BaAg2Te2 [Pnma] by r2SCAN+rVV10 => ΔHf -0.92 eV/atom
ZnSi7P2 [R3m] by HSE06 => ΔHf -0.07 eV/atom
scheelite-type HfSiO4 [I41/a] by r2SCAN => ΔHf -3.38 eV/atom [experiment: HfSiO4 (I41/amd): formation enthalpy -2050 kJ/mol (powder, 298 K, drop solution calorimetry)]
HgTe3 [C2] by r2SCAN+rVV10 => ΔHf -0.07 eV/atom
Y4GaS3 [R-3m] by PBEsol => ΔHf -1.76 eV/atom
MgPtSi [Pnma] by r2SCAN => ΔHf -0.77 eV/atom
NiSc4N3 [P4mm] by r2SCAN => ΔHf -1.70 eV/atom
ZnSi2As2Se2 [P-42m] by r2SCAN+rVV10 => ΔHf -0.35 eV/atom
Fe7Ga3As [P63/mmc] by r2SCAN => ΔHf -0.03 eV/atom
GaSbO4 [I41md] by r2SCAN => ΔHf -1.80 eV/atom
Cs2AgVSe4 [Fddd] by r2SCAN+rVV10 => ΔHf -1.05 eV/atom
BaSrHgGe [P4/nmm] by r2SCAN => ΔHf -0.65 eV/atom
Li2BaY4Te6 [R3m] by r2SCAN => ΔHf -1.52 eV/atom
CuTaO3 [R-3c] by r2SCAN+U => ΔHf -2.36 eV/atom
HfPd2Au3 [P4/mmm] by r2SCAN => ΔHf -0.46 eV/atom
ordered Ga0.5Al0.5Ge0.5Si0.5As [P3m1] by r2SCAN => ΔHf -0.34 eV/atom
HfBeSi [P63/mmc] by r2SCAN => ΔHf -0.69 eV/atom
zincblende Sn0.5Si0.5 by r2SCAN+rVV10 => ΔHf 0.15 eV/atom
C38-type MnAlGe by r2SCAN => ΔHf -0.20 eV/atom
LiMoO3 [R3c] by r2SCAN => ΔHf -2.19 eV/atom
Ag2Hg [Immm] by r2SCAN => ΔHf 0.03 eV/atom
Cs2SnH2F4 [I4/mmm] by r2SCAN+rVV10 => ΔHf -2.13 eV/atom
TlMg2SbO6 [R-3] by r2SCAN+rVV10 => ΔHf -2.00 eV/atom
Y2CF2 [R-3m] by r2SCAN => ΔHf -2.65 eV/atom
Cu3AgSnP10 [R3m] by HSE06 => ΔHf -0.13 eV/atom
ordered GaTe0.5Se0.5 [R3m] by r2SCAN+rVV10 => ΔHf -0.52 eV/atom
RuTeS [P213] by r2SCAN+rVV10 => ΔHf -0.51 eV/atom
TiTa3 [R3m] by PBEsol => ΔHf 0.03 eV/atom
Hg4TeSeS2 [I-42m] by r2SCAN+rVV10 => ΔHf -0.18 eV/atom
MoTeSe [P-3m1] by r2SCAN+rVV10 => ΔHf -0.50 eV/atom
BeZrN2 [I-42d] by r2SCAN => ΔHf -1.20 eV/atom
Sc4Pt3Au [Im-3m] by r2SCAN => ΔHf -1.19 eV/atom